{"compound": "Nb5Pb", "space_group": "Cmmm", "method": "optB88-vdW", "volume [Å³/atom]": 19.4}
{"compound": "InAu2Sb", "space_group": "P4/mmm", "system": "+0.5% uniaxial strain along [100]", "method": "PBEsol", "volume [Å³/atom]": 22.4}
{"compound": "Rh8Cu", "space_group": "I4/mmm", "system": "at 4 GPa", "method": "PBEsol", "volume [Å³/atom]": 13.3}
{"compound": "Ti5C4", "space_group": "I4/m", "method": "GFN1-xTB (tight binding)", "volume [Å³/atom]": 10.8}
{"compound": "OsIn2", "space_group": "Fddd", "method": "MACE-MPA-0 (machine-learned potential)", "volume [Å³/atom]": 18.5}
{"compound": "MnCl3", "space_group": "R-3", "method": "r2SCAN+rVV10", "volume [Å³/atom]": 22.6}
{"compound": "C10H6Te2", "space_group": "P-1", "system": "(001) in-plane biaxial strain of -2.4%", "method": "HSE06+D3", "volume [Å³/atom]": 12.6, "experimental value": "unstrained C10H6Te2 (P-1): volume 13.11 Å³/atom (298 K, diffraction)"}
{"compound": "ordered Ba0.5Sr0.5Al2S2Se2", "space_group": "C222", "method": "MACE-MPA-0 (machine-learned potential)", "volume [Å³/atom]": 27.0}
{"compound": "rosiaite (PbSb2O6)", "system": "under an applied pressure of 5 GPa", "method": "WC", "volume [Å³/atom]": 14.3, "experimental value": "PbSb2O6 (P-31m) at ambient pressure: volume 14.54 Å³/atom (diffraction)"}
{"compound": "Mg2Pb3GeSn2Te8", "space_group": "C2/m", "method": "r2SCAN", "volume [Å³/atom]": 31.3}
{"compound": "VIrGe", "space_group": "P-42m", "method": "r2SCAN", "volume [Å³/atom]": 16.5}
{"compound": "AuCl3", "space_group": "P21/c", "system": "at 8 GPa", "method": "vdW-DF2", "volume [Å³/atom]": 21.9, "experimental value": "AuCl3 (P21/c) at ambient pressure: volume 26.81 Å³/atom (diffraction)"}